Within r2SCAN, Mg2TiSiO6 (space group R3) is found to have a calculated Eg^dir of 3.834 eV.
B1 silver monofluoride was studied in PBE (remark: doubtful), where its DOS within ~0.2 eV of EF equals 0.142 states/eV per atom.
Na2CuBiF6 (space group P4/mmm) was studied in PBE+D3 (remark: doubtful: it includes the strain energy of another functional's geometry), where its E_form equals -2.10 eV/atom.
Within rev-vdW-DF2, hexagonal ThZn2 (space group P6/mmm) (+3.6% shear strain between [1-100] and [11-20]) is found to have a DOS within ~0.2 eV of EF of 1.095 states/eV per atom and a Fermi-surface average of vF of 3.302 10⁵ m/s.
orthorhombic MgPb2S2Se (space group Imm2) was studied in GLLB-SC, where its electron effective mass m* equals 0.27 mₑ.
trigonal NbSi3C2Ge2 (space group P3m1) was studied in SevenNet-l3i5 (machine-learned potential) (remark: doubtful: it includes the strain energy of another functional's geometry), where its E_form equals 0.12 eV/atom.
Within MACE-MPA-0 (machine-learned potential), Hf2ZrTi2N5 (space group R-3m) is found to have a lowest zone-center optical phonon frequency (negative if imaginary) of 81.45 cm^-1.
trigonal Si3Ge2Sn (space group P3m1) was studied in HSE06, where its calculated energy gap equals 0.25 eV.
Within r2SCAN, trigonal GaAlN2 (space group P3m1) is found to have a mean atomic volume of 11.1 Å^3/atom.
Within PBE0, wurtzite indium(III) phosphide is found to have a calculated energy gap of 2.18 eV. Measurements on InP (P63mc) find a band gap of 1.42 eV (nanostructure, 300 K, photoluminescence).
Within PBE, trigonal InGa4AlAs6 (space group P3m1) is found to have a density of 4.875 g/cc, a mean distance to the closest neighbouring atom of 2.508 Å, a cell parameter a of 4.102 Å, a lattice parameter c of 20.34 Å and an average As-site bond length (4 nearest neighbors) of 2.523 Å.
orthorhombic indium(III) phosphate (space group Pnma) (-1.2% uniaxial strain along [010]) was studied in PET-OMAD-S (machine-learned potential), where its strain energy Es equals 0.698 meV per atom and its axial stress under uniaxial loading (tensile positive) equals -1.517 GPa.
α-MnS (space group Fm-3m) was studied in HSE06 (remark: not the ground state), where its net spin moment equals 2.50 μB/atom.
trigonal Mo2S3Se (space group P3m1) (-3% uniaxial strain along [1-100]) was studied in GFN1-xTB (tight binding) (remark: doubtful: it relaxed to a cell whose proportions differ from the given one's by over 8%), where its strain energy Es equals 7.306 meV per atom and its axial stress under uniaxial loading (tensile positive) equals -4.343 GPa.
monoclinic YInGaN3 (space group C2/m) was studied in PBE, where its hole conductivity effective mass (directional harmonic mean) equals 0.665 mₑ.
A two-dimensional structure of W3Se5S (+2% biaxial strain in its plane) was studied in PBEsol (remark: doubtful), where its electron affinity χ equals 3.73 eV.